DFT results

LDA run on Cu₃V (space group Pmmn) finished: V/N = 11.4 Å³ per atom
PET-MAD-S 1.6 (machine-learned potential) run on Re₃TaTi (space group Fmm2), (001) biaxial strain, ε = -2.4% finished: V/N = 15.1 Å³ per atom
TM run on Al₃Co₂ (space group I4/mmm) finished: V/N = 12.0 Å³ per atom
MACE-MPA-0 (machine-learned potential) run on Bi₂Ba₄S (space group I4/mmm), 3 GPa finished: V/N = 41.5 Å³ per atom
HSE06 run on Mo₄V₂Ta₃ (space group P3̄m1) finished: V/N = 15.6 Å³ per atom
GGA-PBEsol run on NaLa2TlSe3S (space group P1) finished: V/N = 29.0 Å³ per atom
HSE06 run on Mn₃Si (space group Pm3̄n) (remark: doubtful) finished: V/N = 15.5 Å³ per atom [experimental value: Mn3Si (Fm-3m): volume 11.67 Å³/atom (diffraction)]
PET-OMAD-S (machine-learned potential) run on MoTaN (space group P4/nmm), under uniaxial strain of -2% in the [001] direction finished: V/N = 12.0 Å³ per atom [experimental value: unstrained MoTaN (P4/nmm): volume 12.34 Å³/atom (diffraction)]
r²SCAN run on PbInRh₄La₄ (space group C2/m) finished: V/N = 23.8 Å³ per atom
HSE06 run on Ni₂CoSb₈ (space group P1̄) finished: V/N = 21.9 Å³ per atom
GGA-PBEsol run on La₂SbSe (space group Fd3̄m), (001) biaxial strain, ε = +1.2% finished: V/N = 31.0 Å³ per atom
r²SCAN+SOC run on Ga₂Ir₃Nb (space group P4/mmm), 5 GPa finished: V/N = 14.2 Å³ per atom
PET-OMat-S (machine-learned potential) run on InRu₂Y₃ (space group P4/mmm) finished: V/N = 22.2 Å³ per atom
SevenNet-0 (machine-learned potential) run on AlFe₂Hf (space group Fm3̄m), under uniaxial strain of +1% in the [110] direction finished: V/N = 13.7 Å³ per atom
HSE06+D3 run on C5H4N2O2 (space group P21/m) finished: V/N = 9.8 Å³ per atom [experimental value: volume 10.17 Å³/atom (293 K, diffraction)]
r²SCAN run on Fe₆C₃N₂ (space group R3̄m), 4 GPa finished: V/N = 8.9 Å³ per atom